Simulation summary

When Li₃CuRh₄O₈ (lithium copper rhodium oxide) [R-3m, No. 166] is calculated with r²SCAN, the total magnetic moment per atom is 0.00 Bohr magnetons per atom. When beta-FeKSiO₄ is calculated with r²SCAN+U, the volume is 15.4 Å³ per atom. We ran r²SCAN on Cs₂H₁₇ (cesium hydride) [Pmm2, No. 25] and found that its volume is 22.4 Å³ per atom. When Tl₂C₁₅F₂ [P321, No. 150] is calculated with r²SCAN+rVV10, the total magnetic moment per atom is 0.00 Bohr magnetons per atom. When Heusler SnHfCo₂ [Fm-3m, No. 225] is calculated with GGA-PBE, the total magnetic moment per atom is 0.50 Bohr magnetons per atom. Measurements on it find a saturation moment per atom of 0.5025 μB (polycrystal, SQUID magnetometry). When FeB₂O₄ [C222₁, No. 20] is calculated with r²SCAN+U, the volume is 8.6 Å³ per atom. When KTaB₂O₆ [R-3c, No. 167] is calculated with r²SCAN, the ΔEf is -2.77 eV/atom. When AgFeF₅ (silver iron fluoride) [P-1, No. 2] is calculated with r²SCAN, the volume is 13.4 Å³ per atom. We ran HSE06 on TlSbTe2 [R-3m] and found that its calculated Eg (direct) is 0.34 eV. When Sr4As4O5Se5 [C2] is calculated with r²SCAN, the mass density is 4.58 g/cm^3, the decomposition energy (negative if stable) is 31 meV per atom and the cohesive energy of the solid is 4.23 eV/atom. We ran r²SCAN on B2 BeNi and found that its mass density is 6.48 g/cm^3, its cohesive energy of the solid is 4.69 eV/atom and its total DOS at the Fermi energy is 0.45 per eV per atom. In experiments on BeNi (Pm-3m), the density is 6.25 g/cm³ (B2). We ran r²SCAN on double perovskite OsMgSr₂O₆ and found that its mass density is 6.60 g/cm^3, its decomposition energy (negative if stable) is -50 meV per atom and its cohesive energy of the solid is 5.52 eV/atom. We ran r²SCAN+U on Sr2BiCoO6 [P21/c] and found that its ΔEf is -2.01 eV/atom. We ran the RPA on formation and cohesion (on PBEsol's orbitals) on SrRh6As4 [P-6m2] (remark: from grey As) and found that its RPA formation energy is -0.66 eV/atom. When SrLaScO₄ (strontium lanthanum scandium oxide) [Aem2, No. 39] (ISPIN = 1) is calculated with GGA-PBE, the ΔEf is -3.27 eV/atom. We ran DD-r²SCANH with spin-orbit coupling on K2NiF4-type Rb2MgF4 [I4/mmm] and found that its calculated VBM–CBM gap is 12.28 eV.